Calculated properties

When Mo4Nb2Ru [R3m, #160] is calculated with PBEsol, the V/N is 15.6 Å3/atom. We ran PET-MAD-S 1.6 (machine-learned potential) on ordered Mg0.75Zn0.25O [Cmmm, #65] (+2.4% biaxial strain in the (001) plane) and found that its V/N is 9.7 Å3/atom. We ran LAK on ordered Cd0.8Zn0.2Se [R-3m, #166] (remark: doubtful: it includes the strain energy of another functional's geometry) and found that its enthalpy of formation is -0.60 eV atom⁻¹. We ran PBE0 on SnHg2ZnTe4 [R3m] and found that its V/N is 36.1 Å3/atom. We ran RS-DDH+SOC on HfO4Si [I4_1/amd, #141] (-1% uniaxial strain along [110]) and found that its calculated lowest direct bandgap is 8.615 eV. We ran rev-vdW-DF2 on SnSTe [C2/m] (+0.8% biaxial strain in the (100) plane) and found that its lowest zone-centre optic mode frequency (negative when imaginary) is 52.31 cm⁻¹. We ran PBEsol on ordered BaTeSe0.5S0.5 [P1, #1] and found that its θ_D from the mean sound velocity is 128.7 K. We ran HSEsol on Al4As3N [Amm2, #38] (+3% biaxial strain in the (010) plane) and found that its V/N is 19.7 Å3/atom. We ran B3LYP on OZn [I4/m, #87] and found that its V/N is 14.5 Å3/atom. Experiment gives OZn (P63mc) a volume of 11.90 Å³/atom (298 K, diffraction). We ran r²SCAN+SOC on Ag2CdPt [P4mm, #99] and found that its V/N is 17.2 Å3/atom. When Al3NbO7 [Cmcm] is calculated with PBEsol, the θ_D from the mean sound velocity is 544.1 K. When KCu3Se2 [P-3m1] is calculated with HSE06, the V/N is 27.2 Å3/atom. When orthorhombic N2SiZn (+3.6% shear strain between [001] and [100]) is calculated with r²SCAN, the low-frequency dielectric constant is 9.4. We ran PBEsol on Cs4Na4Po3Te [I4mm, #107] and found that its longitudinal wave velocity of the polycrystalline aggregate is 2.297 km s⁻¹, its polycrystalline transverse sound velocity is 1.238 km s⁻¹ and its θ_D from the mean sound velocity is 119.3 K. We ran SG4 on AsGe3P3Sb2Zn3 [Cm, #8] and found that its V/N is 22.7 Å3/atom. When Be3S3SeZn [P3m1, #156] is calculated with mTASK, the CBM effective mass is 0.54 m0.